B20 FeGe (P213) | r2SCANh (remark: in its own antiferromagnetic order) | magnetic moment 0.00 μB per atom [measured: saturation moment per atom 0.5 μB (B20, bulk, field-saturated helimagnet)]
β-Ti3Au (Pm-3n) | MS2 | E_f -0.40 eV atom⁻¹
B32 LiIn | PBE+D3 | bulk modulus K 40 GPa [measured: bulk modulus 47 GPa]
zinc-blende ZnSe (No. 216) | vdW-DF3-opt2 | E_f -0.68 eV atom⁻¹ [measured: formation enthalpy -163.2 kJ/mol (zincblende, 300 K)]
CdI2-type CoBr₂ | B3LYP (remark: it relaxed far from the starting structure) | computed minimum direct band gap 3.99 eV [measured: CoBr2 (P-3m1): band gap 3.0 eV (film, 1 layer, scanning tunnelling spectroscopy)]
Mo (Im-3m) | OFR2 | bulk modulus K 278 GPa [measured: bulk modulus 267 GPa]
CdI2-type MgI₂ (No. 164) | revTPSS (remark: it relaxed far from the starting structure) | computed electronic band gap 3.93 eV
monoclinic B2S3 (P21/c) | rev-vdW-DF2 | lattice parameter a 3.928 Å | unit-cell edge length b 10.744 Å | lattice parameter c 18.676 Å | β 98.10 °
K4Si23 (Pm-3n) | r2SCANh | lattice parameter a 10.278 Å [measured: a = 10.275 Å (clathrate I)]
rock-salt CaSe | AM05 | bulk modulus K 50 GPa [measured: bulk modulus 51 GPa (equation of state)]
tetragonal YNi₂B₂C (No. 139) | r2SCAN0 | single-crystal elastic constant C33 260 GPa | single-crystal elastic constant C44 73.5 GPa | single-crystal elastic constant C66 143 GPa [measured: C33 256.1 GPa (77 K, ultrasonic phase method), C44 64.4 GPa (300 K, ultrasound), C66 142 GPa (single crystal, 300 K, resonant ultrasound spectroscopy)]
tetragonal EuIr₂Si₂ (No. 139) | AM05 | E_f -1.02 eV atom⁻¹
tetragonal ScCu₂ (No. 139) | r2SCANh | average volume per atom 14.9 Å^3/atom
spinel CdIn₂O₄ | optB88-vdW | average volume per atom 14.2 Å^3/atom [measured: volume 13.75 Å³/atom (diffraction)]
rock-salt SrTe | r2SCAN0 | bulk modulus K 36 GPa [measured: bulk modulus 40 GPa]
alpha-Sn (Fd-3m) | r2SCAN+rVV10 | bulk modulus K 45 GPa [measured: bulk modulus 43 GPa (diamond cubic (alpha))]